Computed values

Experiment gives YP (Fm-3m) a volume of 22.57 Å³/atom (diffraction). With BLYP, we obtain for rocksalt yttrium phosphide a cell volume per atom of 24 Å³/atom. With DFT (r2SCAN), we obtain for B$_2$PAs [P$\bar{4}$m2, No. 115] (under biaxial strain of +1.5% in the (100) plane) a cell volume per atom of 13 Å³/atom. Calculations on Zn$_2$MgO$_3$ [P3m1, No. 156] (under biaxial strain of +3% in the (0001) plane) with BEEF-vdW yield a cell volume per atom of 13 Å³/atom. With PET-MAD-S 1.6 (machine-learned potential), we obtain for Zn$_2$Cu$_2$CaBa [P$\bar{3}$m1, No. 164] a cell volume per atom of 23 Å³/atom. Calculations on CsLiI2 [P4/nmm] with MS0 yield a cell volume per atom of 42 Å³/atom. Calculations on BaMgAu2Sn [I-4m2] with hybrid DFT (HSE06) yield a cell volume per atom of 26 Å³/atom. With DFT (r2SCAN), we obtain for Fe$_3$Ni$_2$Co [C2/m, No. 12] (remark: doubtful: it relaxed to a cell whose proportions differ from the given one's by over 8%) a cell volume per atom of 11 Å³/atom. With DFT-PBEsol, we obtain for Cd$_2$AuZr [P4/mmm, No. 123] a cell volume per atom of 20 Å³/atom. With hybrid DFT (HSE06), we obtain for LiPdH [P4/mmm] a cell volume per atom of 10 Å³/atom. Calculations on IrAsTe [Pmn2$_1$, No. 31] with HISS yield a cell volume per atom of 20 Å³/atom. Experiment gives unstrained SnCu3 (Cmcm) a volume of 14.29 Å³/atom (293 K, diffraction). Calculations on SnCu$_3$ [P6$_3$/mmc, No. 194] (under biaxial strain of +3% in the (11$\bar{2}$0) plane) with BEEF-vdW yield a cell volume per atom of 15 Å³/atom. Calculations on Cu$_2$Zr$_3$Ti [P4mm, No. 99] with PET-MAD-S 1.6 (machine-learned potential) yield a cell volume per atom of 18 Å³/atom. With DFT (r2SCAN), we obtain for IrRuZrSc [F$\bar{4}$3m, No. 216] a cell volume per atom of 17 Å³/atom. Calculations on VPtGa2 [P4/mmm] with hybrid DFT (HSE06) yield a cell volume per atom of 14 Å³/atom. Calculations on Ru$_4$Sr$_2$Si$_2$AsP [Amm2, No. 38] with hybrid DFT (HSE06) yield a cell volume per atom of 18 Å³/atom. With TM, we obtain for Al$_2$BAs$_3$ [I$\bar{4}$m2, No. 119] a cell volume per atom of 19 Å³/atom.